According to DFT-r2SCAN, InCu$_4$Dy in F-43m has a volume of 15.5 Å³/atom.
At the DFT-r2SCAN level, zinc-blende indium monoantimonide in F-43m (-1% [110] uniaxial strain) shows a volume of 35.1 Å³/atom. Experiment gives unstrained InSb (F-43m) a volume of 34.12 Å³/atom (diffraction).
At the DFT-r2SCAN level, Pb$_2$BaF$_6$ in Immm shows a volume of 18.1 Å³/atom.
At the DFT-r2SCAN level, AlVO$_4$ (aluminium orthovanadate) in C2/m shows a volume of 10.6 Å³/atom.
At the PET-OMAD-S (machine-learned potential) level, LaBa$_2$SbO$_6$ in R-3 shows a volume of 16.2 Å³/atom.
At the DFT-PBEsol level, PbLi$_2$GeS$_4$ in I-42m (-2.4% [001] uniaxial strain) shows a volume of 20.0 Å³/atom.
At the r2SCAN+rVV10 level, WOI$_4$ in P-1 shows a volume of 30.9 Å³/atom.
At the SOGGA level, CuGe2Sb3 in Cm shows a volume of 27.1 Å³/atom.
At the DFT-HSE06 level, AlMoNbW in P4mm shows a volume of 16.0 Å³/atom.
At the SCAN level, PbSnBe$_2$Sb$_4$ in I-4 shows a volume of 28.4 Å³/atom.
According to DFT-PBEsol, La$_2$PSb in P4/mmm has a volume of 30.3 Å³/atom.
According to DFT (LDA), GaZn$_2$Mo in P4/mmm has a volume of 13.7 Å³/atom.